In$_{3}$S$_{4}$ (Fd$\bar{3}$m); r2SCAN meta-GGA; volume: 24.1 Å³/atom [experiment: volume = 22.02 Å³/atom (diffraction)]
SmNi2P2 (I4/mmm); r2SCAN meta-GGA; volume: 14.4 Å³/atom
BeCdS$_{2}$ (I$\bar{4}$2d); r2SCAN+rVV10; volume: 18.8 Å³/atom
Au$_{5}$Ca (F$\bar{4}$3m); r2SCAN meta-GGA; volume: 19.7 Å³/atom
Mo$_{2}$VTi$_{2}$C$_{4}$ (P$\bar{3}$m1); DFT (PBEsol); volume: 10.4 Å³/atom
TaLiSe$_{2}$ (R$\bar{3}$m); HSE06 hybrid DFT; volume: 17.8 Å³/atom
Hf$_{5}$GaN$_{8}$ (F$\bar{4}$3m); DFT (PBEsol); volume: 12.7 Å³/atom
AlIr$_{2}$Sc (Fm$\bar{3}$m); DFT (PBEsol); volume: 14.7 Å³/atom
LaGd4Y3O8Te2F4 (P4mm); HSE06 hybrid DFT; volume: 16.6 Å³/atom
Ga$_{2}$Nb$_{3}$Ti$_{3}$ (R32); DFT (PBEsol); volume: 16.2 Å³/atom
CuSrAsH (P4/nmm); r2SCAN+rVV10; volume: 17.3 Å³/atom
Al$_{2}$Be$_{2}$O$_{5}$ (Cm); r2SCAN meta-GGA; volume: 9.8 Å³/atom
TaBeB (C2/m); r2SCAN meta-GGA; volume: 9.9 Å³/atom
GdNbO3 (P21); r2SCAN meta-GGA; volume: 13.0 Å³/atom
Nb$_{5}$SiSb$_{2}$ (Cmcm); r2SCAN+rVV10; volume: 18.4 Å³/atom
Pt$_{2}$CaO$_{5}$ (Cmcm); HSE06 hybrid DFT; volume: 11.9 Å³/atom